First-principles data

Compound	Symmetry	Functional	Result	measured
AgF4Ni	Cmmm	SevenNet-0 (machine-learned potential)	bulk modulus K 69 GPa	-
Hg2Sr	P6/mmm	SCAN	volume per atom 28.1 Å^3/atom	volume = 27.13 Å³/atom (diffraction)